DFT results

MACE-MPA-0 (machine-learned potential) predicts that ordered Sr0.5Ca0.5O in P-6m2 (remark: without LO-TO splitting) has a highest Γ-point phonon frequency of 467 cm^-1.
GGA-PBEsol predicts that ordered Hg0.5Mg0.5Se in P3m1 (remark: without LO-TO splitting) has a highest Γ-point phonon frequency of 270 cm^-1.
GGA-PBE predicts that alpha-tin (remark: without LO-TO splitting) has a highest Γ-point phonon frequency of 180 cm^-1. Experiment gives Sn (diamond cubic (alpha-Sn), Fd-3m) a highest zone-centre phonon of 198 cm⁻¹ (film, 300 K, Raman spectroscopy).
r2SCAN+D3(BJ) predicts that In3AlGa2P6 in P31m (remark: without LO-TO splitting) has a highest Γ-point phonon frequency of 422 cm^-1.
GGA-PBE predicts that PbSnO3 in Amm2 (remark: without LO-TO splitting) has a highest Γ-point phonon frequency of 606 cm^-1.
GGA-PBE gives ordered InP0.5As0.5 in P-4m2 (remark: without LO-TO splitting) a highest Γ-point phonon frequency of 281 cm^-1.
MACE-MPA-0 (machine-learned potential) gives ZrSiCSn in P3m1 (remark: without LO-TO splitting) a highest Γ-point phonon frequency of 692 cm^-1.
GFN1-xTB (tight binding) predicts that a sheet of WS2 (+0.75% biaxial strain in its plane) (remark: without LO-TO splitting) has a highest Γ-point phonon frequency of 445 cm^-1.
PET-OMAD-S (machine-learned potential) predicts that WNi2Al in Fm-3m (under 8 GPa pressure) (remark: without LO-TO splitting) has a highest Γ-point phonon frequency of 324 cm^-1.
MACE-MPA-0+D3(BJ) (machine-learned potential) gives ordered Mg0.5Zn0.5Cl2 in C2/m (-1.6% (100) biaxial strain) (remark: without LO-TO splitting) a highest Γ-point phonon frequency of 321 cm^-1.
PET-OMat-S (machine-learned potential) predicts that ErYAgCd in F-43m (remark: without LO-TO splitting) has a highest Γ-point phonon frequency of 132 cm^-1.
LAK predicts that indium antimonide in F-43m (in the unit cell of GaSb) (remark: without LO-TO splitting) has a highest Γ-point phonon frequency of 223 cm^-1. As measured, unstrained InSb (zinc blende, F-43m) has a highest zone-centre phonon of 180 cm⁻¹ (Raman spectroscopy).